DFT results

brannerite-type V2CuO6 (space group C2/m, No. 12)
functional: MVS
largest atomic spin magnetic moment: 0.676 Bohr magnetons
expt.: V2CuO6 (P-1): ordered moment 0.72 μB (for Cu, assuming one of two possible magnetic structures, extrapolated to 0 K, by neutron diffraction, on a powder)

Cu3Au-type Ir3Zr
functional: DFT-HSE06
remark: without LO-TO splitting
highest-frequency Γ mode without LO–TO splitting: 209 cm^-1

Hg2Zn4S3Se3 (space group P3m1), +2% uniaxial strain along [0001], other dimensions held
functional: Stillinger-Weber (force field)
E_strain: 3.262 meV atom⁻¹
uniaxial stress (+ tensile, − compressive): 2.232 GPa

AlInBeSe3S (space group P1, No. 1)
functional: DFT-r2SCAN
S–neighbour distance averaged over the 3 closest atoms: 2.296 Å

Ga2Au3Ba (space group P6/mmm, No. 191)
functional: DFT-HSE06
theoretical E_gap: 0.00 eV

In5AlNi2Ir4 (space group I4/mmm, No. 139)
functional: DFT (LDA)
formation energy: -0.22 eV atom⁻¹

Al2In3P4Sb (space group R3m, No. 160)
functional: DFT-PBEsol
average volume per atom: 24.9 Å3/atom

MgRbAsBr3Cl3 (space group P1, No. 1)
functional: sX-LDA
average volume per atom: 29.7 Å3/atom

NbCo2Si3 (space group P-4m2, No. 115)
functional: PET-OMat-S (machine-learned potential)
average volume per atom: 14.1 Å3/atom

Sn2Ge9Si (space group P3m1)
functional: r2SCAN+SOC
average volume per atom: 24.5 Å3/atom

BiLi5F8 (space group C2/m, No. 12)
functional: DFT-PBEsol
remark: doubtful: it relaxed to a cell whose proportions differ from the given one's by over 8%
formation energy: -2.71 eV atom⁻¹

Cu8Co (space group I4/mmm, No. 139)
functional: EAM (force field)
average volume per atom: 11.8 Å3/atom

Ag2CdSnSe2S2 (space group Pm)
functional: HISS
theoretical E_gap: 0.66 eV

VMoTa2S8 (space group Pmm2, No. 25)
functional: HSE06+D3(BJ)
theoretical E_gap: 0.00 eV

Ta2O5 (space group Cmmm, No. 65), P = 4.5 GPa
functional: DFT-PBEsol
Debye characteristic temperature from elastic data: 420.3 K

ZnAuNd2Si2 (space group P-6m2, No. 187), P = 4 GPa
functional: DFT-r2SCAN
average volume per atom: 21.5 Å3/atom